Simulation summary

triclinic Pb2Cu7(AsO4)6 (No. 2)
functional: HSE06 hybrid DFT
magnitude of the largest Cu magnetic moment within atomic spheres: 0.78 Bohr magnetons

orthorhombic KCuTiTeSe2 (No. 63)
functional: HSE06 hybrid DFT
magnitude of the largest Ti magnetic moment within atomic spheres: 0.19 Bohr magnetons

orthorhombic LiMgPtO4 (No. 74)
functional: HSE06 hybrid DFT
magnitude of the largest Pt magnetic moment within atomic spheres: 0.34 Bohr magnetons
magnitude of the largest O magnetic moment within atomic spheres: 0.24 Bohr magnetons

orthorhombic RbAlCrF6 (No. 74)
functional: HSE06 hybrid DFT
magnitude of the largest Cr magnetic moment within atomic spheres: 3.15 Bohr magnetons

monoclinic Bi3WO7 (No. 5)
functional: HSE06 hybrid DFT
magnitude of the largest W magnetic moment within atomic spheres: 0.36 Bohr magnetons

monoclinic NaMn2CrCl8 (No. 10)
functional: HSE06 hybrid DFT
magnitude of the largest Mn magnetic moment within atomic spheres: 4.47 Bohr magnetons
magnitude of the largest Cr magnetic moment within atomic spheres: 2.84 Bohr magnetons

tetragonal Sr2FeO4 (No. 139)
functional: HSE06 hybrid DFT
magnitude of the largest Fe magnetic moment within atomic spheres: 3.52 Bohr magnetons
measured: ordered moment = 2.65 μB (for Fe, 1.8 K, neutron powder diffraction)

trigonal RbAgMn2Br8 (No. 147)
functional: HSE06 hybrid DFT
magnitude of the largest Mn magnetic moment within atomic spheres: 4.29 Bohr magnetons
magnitude of the largest Ag magnetic moment within atomic spheres: 0.38 Bohr magnetons
magnitude of the largest Br magnetic moment within atomic spheres: 0.13 Bohr magnetons

Co6OF11 (Amm2)
functional: HSE06 hybrid DFT
magnitude of the largest Co magnetic moment within atomic spheres: 2.83 Bohr magnetons
magnitude of the largest O magnetic moment within atomic spheres: 0.39 Bohr magnetons

orthorhombic chromium(III) fluoride (No. 62)
functional: HSE06 hybrid DFT
magnitude of the largest Cr magnetic moment within atomic spheres: 2.42 Bohr magnetons
measured: CrF3 (R-3c): ordered moment = 3 μB (for Cr, 4.2 K)

trigonal CaRh2O6 (No. 162)
functional: HSE06 hybrid DFT
magnitude of the largest Rh magnetic moment within atomic spheres: 0.83 Bohr magnetons
magnitude of the largest O magnetic moment within atomic spheres: 0.35 Bohr magnetons

monoclinic Li4FeIrO6 (No. 5)
functional: HSE06 hybrid DFT
magnitude of the largest Fe magnetic moment within atomic spheres: 4.00 Bohr magnetons
magnitude of the largest Ir magnetic moment within atomic spheres: 0.90 Bohr magnetons

BaMn2TiSi2O10 (P21/m)
functional: HSE06 hybrid DFT
magnitude of the largest Mn magnetic moment within atomic spheres: 3.76 Bohr magnetons
magnitude of the largest O magnetic moment within atomic spheres: 0.16 Bohr magnetons

orthorhombic Ce3CmV4O16 (No. 21)
functional: HSE06 hybrid DFT
largest absolute local magnetic moment on Cm (within atomic spheres): 6.49 Bohr magnetons
magnitude of the largest Ce magnetic moment within atomic spheres: 0.94 Bohr magnetons

rhombohedral Zn3FeInO6 (No. 160)
functional: HSE06 hybrid DFT
magnitude of the largest Fe magnetic moment within atomic spheres: 3.85 Bohr magnetons
magnitude of the largest O magnetic moment within atomic spheres: 0.10 Bohr magnetons

trigonal Ba3BiFe2O9 (No. 164)
functional: HSE06 hybrid DFT
magnitude of the largest Fe magnetic moment within atomic spheres: 3.82 Bohr magnetons

monoclinic AgCoF4 (No. 14)
functional: HSE06 hybrid DFT
magnitude of the largest Co magnetic moment within atomic spheres: 3.13 Bohr magnetons
magnitude of the largest F magnetic moment within atomic spheres: 0.15 Bohr magnetons

Rb2LiVF6 (Fm-3m)
functional: HSE06 hybrid DFT
magnitude of the largest V magnetic moment within atomic spheres: 1.55 Bohr magnetons

triclinic Ag2PdAlF6 (No. 2)
functional: HSE06 hybrid DFT
magnitude of the largest Pd magnetic moment within atomic spheres: 0.81 Bohr magnetons

Li4CoSiO6 (C2)
functional: HSE06 hybrid DFT
magnitude of the largest Co magnetic moment within atomic spheres: 0.96 Bohr magnetons

orthorhombic CaYbInS4 (No. 62)
functional: HSE06 hybrid DFT
magnitude of the largest Yb magnetic moment within atomic spheres: 0.97 Bohr magnetons

triclinic MnAlO3 (No. 2)
functional: HSE06 hybrid DFT
magnitude of the largest Mn magnetic moment within atomic spheres: 3.28 Bohr magnetons

trigonal Pb2MnI6 (No. 162)
functional: HSE06 hybrid DFT
magnitude of the largest Mn magnetic moment within atomic spheres: 4.65 Bohr magnetons

monoclinic KMnInCl4 (No. 11)
functional: HSE06 hybrid DFT
magnitude of the largest Mn magnetic moment within atomic spheres: 4.30 Bohr magnetons